{"formula": "KAgAcScSe₄", "sg": "P2/m", "xc": "r2SCAN+SOC", "remark": "doubtful", "hole effective mass (harmonic mean over directions) [m0]": 0.481}
{"formula": "Li₂SiTe₃", "sg": "Cc", "xc": "SevenNet-l3i5 (machine-learned potential)", "cell volume per atom [Å3/atom]": 30}
{"formula": "BeZnTeS", "sg": "Cm", "xc": "r2SCAN", "remark": "doubtful", "CBM effective mass [m0]": 0.38}
{"formula": "AgCuSc₂Se₄", "sg": "I-42m", "xc": "r2SCAN+D3(BJ)-ATM", "theoretical E_g^dir [eV]": 1.540}
{"formula": "K₃Sc₃TeSe₅", "sg": "Cm", "xc": "PET-OMat-S (machine-learned potential)", "Hill shear modulus [GPa]": 23.36, "modulus of elasticity (Hill average) [GPa]": 58.04, "maximum zone-centre phonon frequency ω_max of the modelled cell [cm-1]": 262.2, "mixing enthalpy with respect to R-3m KScSe₂ and R-3m KScTe₂ [meV atom⁻¹]": 8.886, "Poisson's ratio from the Hill-averaged bulk and shear moduli": 0.242, "v_L (polycrystal) [km/s]": 4.214}
{"formula": "Cs₂AsCl₅", "sg": "I4mm", "xc": "PET-MAD-S 1.6 (machine-learned potential)", "K_0 [GPa]": 11}
{"formula": "MoRu₅Al₄", "sg": "P4/mmm", "xc": "r2SCAN", "cell volume per atom [Å3/atom]": 14}
{"formula": "ordered Mg₀.₄Zn₀.₆Se", "sg": "R3m", "xc": "r2SCAN", "ΔH_f [eV atom⁻¹]": -1.1}
{"formula": "HfZrMoN₃", "sg": "P-6m2", "xc": "PBEsol", "ΔH_f [eV atom⁻¹]": -1.3}
{"formula": "LiAgCdSiSe3Te", "sg": "P1", "xc": "optB88-vdW", "cell volume per atom [Å3/atom]": 27}
{"formula": "CN", "sg": "Pnnm", "case": "-0.5% biaxial strain in the (010) plane", "xc": "r2SCAN", "cell length a [Å]": 3.918, "b [Å]": 5.310, "c-axis length [Å]": 2.355, "density ρ [g/cm³]": 3.528, "mean nearest-neighbour distance [Å]": 1.423, "shortest N nearest-neighbour distance [Å]": 1.423, "experimental value": "CN (Pnnm): a = 3.935 Å (single crystal, synchrotron single-crystal XRD, on the paper's own axes)"}
{"formula": "NaBaSeF", "sg": "P4/nmm", "xc": "N12", "remark": "doubtful", "signed birefringence (n_ε − n_ω)": -0.113}
{"formula": "MgCu₂SiSe₄", "sg": "I-42m", "xc": "r2SCAN", "theoretical bandgap [eV]": 1.2}
{"formula": "HfVN₂", "sg": "I4₁/amd", "xc": "SevenNet-0 (machine-learned potential)", "remark": "not the ground state", "softest optical mode frequency at q = 0 (negative if unstable) [cm-1]": 93.27}
{"formula": "PbS₂", "sg": "Pnnm", "xc": "r2SCANh", "theoretical E_g^dir [eV]": 1.763}
{"formula": "Ba2Pt2Zn", "sg": "R-3m", "case": "on the lattice of Ba2Rh2Zn", "xc": "PBEsol", "remark": "without LO-TO splitting", "highest phonon wavenumber at q = 0 (without LO–TO splitting) [cm-1]": 178}
{"formula": "NiAu₂", "sg": "I4/mmm", "xc": "HSE06", "ΔH_f [eV atom⁻¹]": 0.1}
{"formula": "CuAl₂AsSe₂", "sg": "I-4m2", "xc": "PBEsol", "remark": "doubtful: two programs disagree under PBEsol", "orientation-averaged phonon thermal conductivity at room temperature [W/(m·K)]": 9.377, "orientation-averaged phonon thermal conductivity at room temperature for isotopically pure material [W/(m·K)]": 9.548}
{"formula": "Li2BaSrSb2", "sg": "P-4m2", "xc": "r2SCAN", "CBM effective mass [m0]": 1.01}
{"formula": "ZrGaTl₂", "sg": "I4/mmm", "xc": "PBEsol", "elastic stiffness c13 [GPa]": 47.30, "elastic stiffness c33 [GPa]": 137.4, "elastic stiffness c44 [GPa]": 46.47, "Poisson's ratio from the Hill-averaged bulk and shear moduli": 0.271, "v_L (polycrystal) [km/s]": 3.617, "transverse wave speed c_T in a polycrystalline solid [km/s]": 2.027}
{"formula": "Cu₂Ag", "sg": "P4/nmm", "case": "on the lattice of Cu2Sn", "xc": "HSE06", "average DOS within approximately ±0.2 eV of the Fermi level [states/eV per atom]": 0.221}
{"formula": "CsPbBr2Cl", "sg": "Cmc21", "xc": "HSE06", "average distance between Cl and its 2 nearest neighbours [Å]": 2.945}
{"formula": "ZrSnS₂Se₂", "sg": "Cm", "xc": "GAM", "remark": "doubtful: it includes the strain energy of another functional's geometry", "ΔH_f [eV atom⁻¹]": -0.5}
{"formula": "ordered CsO₄I₀.₅Br₀.₅", "sg": "I-4m2", "case": "+1% biaxial strain in the (001) plane", "xc": "r2SCAN", "cell volume per atom [Å3/atom]": 22}
{"formula": "BaSrMgP₂", "sg": "Cmc2₁", "xc": "PBEsol", "softest optical mode frequency at q = 0 (negative if unstable) [cm-1]": 65.33}
{"formula": "HgPb₂I₂Cl₂", "sg": "Cm", "xc": "r2SCAN", "average distance between I and its 3 nearest neighbours [Å]": 3.273}
{"formula": "Fe₂Co₂Al", "sg": "R-3m", "xc": "r2SCAN", "ΔH_f [eV atom⁻¹]": -0.3}
{"formula": "LiCuAl₂Se₄", "sg": "I-4", "xc": "PBEsol", "ε_s": 9}
{"formula": "MoRu", "sg": "Pmma", "xc": "r2SCAN", "density ρ [g/cm³]": 11.23, "mean nearest-neighbour distance [Å]": 2.675, "cell length a [Å]": 4.378, "b [Å]": 2.815, "c-axis length [Å]": 4.725, "⟨d⟩ from the Ru site to its 12 NNs [Å]": 2.745}
{"formula": "B₃N₂P", "sg": "I-4m2", "case": "at 6 GPa", "xc": "r2SCAN", "remark": "without LO-TO splitting", "highest phonon wavenumber at q = 0 (without LO–TO splitting) [cm-1]": 1071}
{"formula": "LiZrNO", "sg": "Pmmn", "xc": "HSE06", "ΔH_f [eV atom⁻¹]": -2.2}
{"formula": "Mg₃Zn₂Sn", "sg": "P4/mmm", "xc": "r2SCAN+rVV10", "cell volume per atom [Å3/atom]": 19}